First-principles data

scandium aluminate (#140), at the lattice parameters of YAlO3 | PBE | average distance from each atom to its closest neighbor 1.978 angstrom | ⟨dNN⟩ (Sc site, 8-fold coordination) 2.444 angstrom
SnMoS4 (#65), under 1 GPa | r2SCAN | cell volume per atom 20.9 A^3/atom
α-alane (aluminum hydride), under biaxial strain of -2.4% in the (0001) plane | LDA | calculated bandgap 1.98 eV; vs experiment: unstrained AlH3 (R-3c): optical gap = 3.72 eV (powder, UV-vis diffuse reflectance absorption edge)
LaAlO3 (R-3) | WC (remark: doubtful: it includes the strain energy of another functional's geometry) | formation enthalpy -3.16 eV per atom; vs experiment: La2Al2O6 (R-3c): formation enthalpy = -3588 kJ/mol, or -3.7185 eV/atom (298 K)
zirconia (#137), +1.12% [110]/[001] shear strain | GW (G0W0 from LDA) | calculated direct gap Eg,dir 5.887 eV; vs experiment: ZrO2 (tetragonal, P42/nmc): smallest direct gap = 5.87 eV (film, nanostructure, 5 nm layers in Al2O3 nanolaminate, Al2O3 absorption subtracted, optical transmission and reflection)
silicon carbide (#8), +1.6% strain applied along the [010] axis | PBE | cell volume per atom 11.1 A^3/atom; vs experiment: unstrained SiC (24-layer polytype, R3m): volume = 10.37 Å³/atom (diffraction)
PbTiO3 (Pm-3m), at 5 GPa | rVV10 | bulk elastic modulus 200 GPa; vs experiment: PbTiO3 (tetragonal perovskite, P4mm) at ambient pressure: bulk modulus = 85.7 GPa (X-ray diffraction)
Al6PAs3Sb2 (#156) | PBEsol | electronic density of states near the Fermi level (within about 0.4 eV) 0.325 states/eV per atom